First-principles data

Within HISS, LaAlSi₂ in P-3m1 is found to have a volume of 21.5 Å³/atom. Experimentally, LaAlSi2 (P-3m1) has a volume of 21.80 Å³/atom (diffraction).